Calculated properties

zincblende GaP by PET-OMAD-S (machine-learned potential) -> V/N 20.1 Å3/atom [measured: volume 20.24 Å³/atom (diffraction)]
Sr3CaBr8 in I4/mmm by PBEsol -> V/N 31.6 Å3/atom
ruthenium germanide (RuGe) in Pm3̄m, No. 221 by r2SCAN+D3(BJ) -> V/N 13.5 Å3/atom
ZrNbGe2Sb2 in P4mm by HSE06 -> V/N 19.8 Å3/atom
BiSb3Se2Te4 in Pm by r2SCAN+D3(BJ) -> crystallographic density D_x 6.555 g/cm^3, average nearest-neighbour interatomic distance 2.967 Å, unit cell dimension a 7.319 Å, cell parameter along the b axis 4.221 Å, unit cell dimension c 10.48 Å, lattice angle β of the conventional cell 103.4 deg
scheelite-type YVO₄ by SG4 (remark: without LO-TO splitting) -> top zone-centre optical mode 828 cm⁻¹ [measured: highest zone-centre phonon 828 cm⁻¹ (Raman scattering)]
CdPSe3 in R-3 by LDA -> formation energy from the elements -0.28 eV/atom
Mg-Sc-Sn compound Mg₂ScSn in P4/mmm, No. 123, at 4 GPa by r2SCAN -> DOS near E_F (about ±0.2 eV) 0.338 states/eV per atom, average Fermi velocity 6.902 10⁵ m/s
CoAuAg2 in R3m by PBEsol -> crystallographic density D_x 12.76 g/cm^3, average nearest-neighbour interatomic distance 2.697 Å, unit cell dimension a 2.796 Å, unit cell dimension c 27.19 Å, average of the 12 shortest interatomic distances from the Co site 2.732 Å
B1 AlN, +2.4% biaxial strain in the (001) plane by SCAN+rVV10 -> V/N 8.4 Å3/atom [measured: unstrained AlN (P63mc): volume 10.43 Å³/atom (diffraction)]
Li2LaBiTe4 in P2/m by HSE06 -> theoretical E_gap 1.60 eV
CoAsO₄ in C2/m, No. 12, -1.2% biaxial strain in the (100) plane by LDA+U -> theoretical E_gap 2.00 eV
Mg-Pd-Cu compound Mg₃Pd₂Cu in P4/mmm, No. 123 by rSCAN -> formation energy from the elements -0.51 eV/atom
silver copper gallium sulfide (AgCu₂GaS₄) in I4̄2m, No. 121 by PET-OMat-S (machine-learned potential) -> stiffness matrix element C44 23.55 GPa, ν_VRH 0.386
lanthanum zinc germanide (La₃Zn₂Ge) in P4/mmm, No. 123 by SCAN (remark: doubtful: it includes the strain energy of another functional's geometry) -> formation energy from the elements -0.48 eV/atom
Cd₅S₃Te₂ in I4̄m2, No. 119, -1.5% uniaxial strain along [001] by HSE06 (remark: without LO-TO splitting) -> top zone-centre optical mode 263 cm⁻¹
indium vanadium oxide (InVO₄) in Cmcm, No. 63, -1.6% uniaxial strain along [100] by r2SCAN -> theoretical min. direct gap 3.632 eV
Rb2CdZnAs2 in P-6m2 by PBEsol0 -> theoretical E_gap 1.09 eV
magnesium hafnium oxide (Mg₂HfO₄) in Fd3̄m, No. 227 by r2SCAN (remark: without LO-TO splitting) -> top zone-centre optical mode 796 cm⁻¹
scandium bismuth sulfide (ScBiS₂) in C2/c, No. 15 by LDA (remark: without LO-TO splitting) -> top zone-centre optical mode 374 cm⁻¹
TiGeO₄ in I4̄m2, No. 119 by r2SCAN -> crystallographic density D_x 4.652 g/cm^3, average nearest-neighbour interatomic distance 1.894 Å, unit cell dimension a 3.702 Å, unit cell dimension c 9.611 Å, average of the 6 shortest interatomic distances from the Ge site 1.890 Å
hafnium titanium selenide (HfTiSe₄) in P2/m, No. 10, at 1 GPa by rVV10 -> DOS near E_F (about ±0.2 eV) 0.232 states/eV per atom
strontium silver antimonide (SrAgSb) in P6₃mc, No. 186, on the lattice of CaAgSb by PBE0 (remark: doubtful: the step to a band edge, which was taken from another method's bands, may not hold here) -> theoretical min. direct gap 1.929 eV
Cu6In2N in Fm-3m by HISS (remark: doubtful) -> DOS near E_F (about ±0.2 eV) 0.338 states/eV per atom